At the PET-OMat-S (machine-learned potential) level, Y2CoPtB (P4/mmm) shows a mean atomic volume of 19 Å^3/atom. At the GGA-PBEsol level, Ba2CuS3 (Immm) shows a mean atomic volume of 26 Å^3/atom. At the HISS level, HfRh2Ga (I4/mmm) shows a mean atomic volume of 15 Å^3/atom. At the HSE06+D3(BJ) level, ordered TiS0.5Se1.5 (Pm) (ε_[100] = -1.5%, uniaxial) shows a mean atomic volume of 19 Å^3/atom. According to GGA-PBEsol, AlB5N6 (R3) has a mean atomic volume of 7 Å^3/atom. According to r2SCAN meta-GGA, SnCaAs2O8 (C2/m) has a mean atomic volume of 14 Å^3/atom. At the r2SCAN meta-GGA level, Zr2CN (Pmma) shows a mean atomic volume of 13 Å^3/atom. At the PET-MAD-S 1.6+D3(BJ) (machine-learned potential) level, chalcopyrite zinc silicon nitride (at p = 3 GPa) shows a mean atomic volume of 10 Å^3/atom. According to GGA-PBEsol, CePt5 (P6/mmm) has a mean atomic volume of 18 Å^3/atom. Measurements on it find a volume of 18.19 Å³/atom (diffraction). At the GGA-PBEsol level, ordered ZnS0.25Se0.75 (Cm) (under biaxial strain of -1% in the (001) plane) shows a mean atomic volume of 21 Å^3/atom. At the MACE-MPA-0 (machine-learned potential) level, AgCdYCa (F-43m) shows a mean atomic volume of 26 Å^3/atom. At the GGA-PBEsol level, HfSrF6 (R-3m) shows a mean atomic volume of 14 Å^3/atom. In the lab, HfSrF6 (P21/c) shows a volume of 15.94 Å³/atom (293 K, diffraction). According to r2SCAN meta-GGA, Sm2O2S (P-3m1) has a mean atomic volume of 18 Å^3/atom. Measurements on Sm2O2S (P-3m1) find a volume of 17.64 Å³/atom (diffraction). According to r2SCAN+rVV10, PtHfS2Se2 (C2/m) has a mean atomic volume of 22 Å^3/atom. According to r2SCAN+rVV10, LaZrAs2 (R-3m) has a mean atomic volume of 24 Å^3/atom. According to GGA-PBEsol, Ta2Ru (I4/mmm) has a mean atomic volume of 16 Å^3/atom.